r2SCAN+rVV10 run on PdO2 in R-3m, #166 finished: average volume per atom = 11 Å³ per atom
r2SCAN run on Sc2TiRh5Si2 in P4/mbm, #127 finished: average volume per atom = 15 Å³ per atom
r2SCAN+rVV10 run on EuPb2P2 in R-3m, #166 finished: average volume per atom = 27 Å³ per atom
r2SCAN+rVV10 run on C4H6O6 in P2_1, #4 finished: average volume per atom = 8 Å³ per atom; vs expt.: volume = 8.66 Å³/atom (100 K, diffraction)
r2SCAN+rVV10 run on Na6MnSe4 in P6_3mc, #186 finished: average volume per atom = 24 Å³ per atom; vs expt.: volume = 25.35 Å³/atom (diffraction)
r2SCAN run on Ti3RhP2 in P-4m2, #115 finished: average volume per atom = 14 Å³ per atom
r2SCAN+U run on uvarovite (Ca3Cr2Si3O12) finished: average volume per atom = 11 Å³ per atom; vs expt.: volume = 10.79 Å³/atom (diffraction)
r2SCAN run on TlErF4 in Cmcm, #63 finished: average volume per atom = 20 Å³ per atom
r2SCAN run on Sr2Rh3PdAs4 in P-4m2, #115 finished: average volume per atom = 19 Å³ per atom
r2SCAN run on Rb3KBi2O5 in Cm, #8 finished: average volume per atom = 24 Å³ per atom
r2SCAN+U run on Cr(PO4)(OH) in P-1, #2 finished: average volume per atom = 10 Å³ per atom
r2SCAN run on MnAuAsO in P4/nmm, #129 finished: average volume per atom = 19 Å³ per atom
r2SCAN run on PdAu2Ga2 in C2/m finished: average volume per atom = 16 Å³ per atom
r2SCAN run on RbMnZrS3 in Cmcm, #63 finished: average volume per atom = 24 Å³ per atom
r2SCAN+U run on Li2RaMnV2O8 in P-3, #147 finished: average volume per atom = 13 Å³ per atom
r2SCAN run on Hf2Pd5Pt5 in C2/m, #12 finished: average volume per atom = 16 Å³ per atom